Q: What does HSE06@PBE give for N substituting for O (site 1 of 3) in Si2CO6 in C2 (4.17% N)?
A: The theoretical max. energy gap near EF is 4.567 eV, the theoretical ε(lowest unoccupied) − ε(highest occupied) is 3.080 eV, the total spin moment ms of the cell is 1 μB and the maximum site-projected spin moment is 0.285 μB.

Q: What does HSE06@PBE give for a neutral S-on-Se antisite in Cd3S2Se in Imm2 (30-atom cell)?
A: The theoretical max. energy gap near EF is 1.799 eV and the theoretical ε(lowest unoccupied) − ε(highest occupied) is 1.799 eV.

Q: What does HSE06 give for the F(O) defect (next to 1 Hf and 1 Zr) in Ba2HfZrO6 in P4/mmm (16.7% F-doped)?
A: The theoretical max. energy gap near EF is 4.711 eV and the theoretical ε(lowest unoccupied) − ε(highest occupied) is 0.000 eV.

Task: estimate the HSE06@PBE result for AlIn3P4 in P-43m.
Answer: theoretical max. energy gap near EF 1.764 eV and theoretical ε(lowest unoccupied) − ε(highest occupied) 1.764 eV
Experiment gives AlIn3P4 (alloy, P63mc) a band gap of 2.05 eV (nanostructure, 300 K, cathodoluminescence).

Task: estimate the PBE result for O substituting for F in Cs2PtF6 in Fm-3m (4.17% O).
Answer: theoretical max. energy gap near EF 1.574 eV and theoretical ε(lowest unoccupied) − ε(highest occupied) 0.000 eV

Task: estimate the HSE06 result for GaAlN2 in P3m1.
Answer: theoretical max. energy gap near EF 3.755 eV and theoretical ε(lowest unoccupied) − ε(highest occupied) 3.755 eV

Task: estimate the PBEsol result for Hf substituting for Ta in ferroelectric LiTaO3 in R3c (12.5% Hf).
Answer: theoretical max. energy gap near EF 3.543 eV and theoretical ε(lowest unoccupied) − ε(highest occupied) 0.000 eV
In experiments on undoped LiTaO3 (R3c), the band gap is 4.5 eV (UV absorption edge).

Q: What does PBE+D4 give for a neutral H interstitial in wurtzite MgO in P63mc (36-atom cell)?
A: The theoretical max. energy gap near EF is 3.242 eV and the theoretical ε(lowest unoccupied) − ε(highest occupied) is 0.000 eV.
Experiment gives undoped MgO (rock-salt, Fm-3m) a band gap of 8.0 eV (approximate value).

Task: estimate the r²SCAN+rVV10 result for the neutral V(Cd) defect in stannite-type Cu2CdSnS4 (supercell of 32 atoms) (remark: doubtful: the moment doesn't fit the electron count, so bands are partly filled on this k-mesh).
Answer: theoretical max. energy gap near EF 0.480 eV and theoretical ε(lowest unoccupied) − ε(highest occupied) 0.000 eV
When undoped Cu2CdSnS4 (stannite, I-42m) is measured, the band gap is 1.29 eV (direct).

Task: estimate the HSEsol result for a neutral Mg vacancy in rutile MgF2 in P42/mnm (24-atom cell).
Answer: theoretical max. energy gap near EF 7.585 eV, theoretical ε(lowest unoccupied) − ε(highest occupied) 0.000 eV, total spin moment ms of the cell 2 μB and maximum site-projected spin moment 0.460 μB
Experimentally, undoped MgF2 (P42/mnm) has a band gap of 12.2 eV.

Task: estimate the PBE+D3 result for a neutral O vacancy (5-fold site) in Ba2PbSnO6 in C2/m (30-atom cell) (remark: doubtful).
Answer: theoretical max. energy gap near EF 0.334 eV

Q: What does HSE06 give for a neutral N vacancy (site 2 of 6) in ScAl5N6 in Cm (36-atom cell)?
A: The theoretical max. energy gap near EF is 1.242 eV, the theoretical ε(lowest unoccupied) − ε(highest occupied) is 1.178 eV, the total spin moment ms of the cell is 1 μB and the maximum site-projected spin moment is 0.176 μB.

Q: What does HSE06@PBE give for Zn4GeSi3N8 in P-4?
A: The theoretical max. energy gap near EF is 4.430 eV and the theoretical ε(lowest unoccupied) − ε(highest occupied) is 4.430 eV.

Q: What does HSE06 give for LiIO3 in P3?
A: The theoretical max. energy gap near EF is 5.201 eV and the theoretical ε(lowest unoccupied) − ε(highest occupied) is 5.201 eV.
As measured, LiIO3 (P63) has a band gap of 4.0 eV (room-temperature experimental gap).

Q: What does r²SCAN+rVV10 give for a neutral Ga-on-Al antisite (site 1 of 3) in InGa2Al3N6 in P3m1 (36-atom cell)?
A: The theoretical max. energy gap near EF is 1.594 eV and the theoretical ε(lowest unoccupied) − ε(highest occupied) is 1.594 eV.

Task: estimate the HSE06 result for the neutral V(Rb) defect in Rb4MoS4 in P-43m (supercell of 36 atoms) (remark: doubtful).
Answer: theoretical max. energy gap near EF 1.034 eV, theoretical ε(lowest unoccupied) − ε(highest occupied) 0.511 eV, total spin moment ms of the cell 5 μB and maximum site-projected spin moment 1.144 μB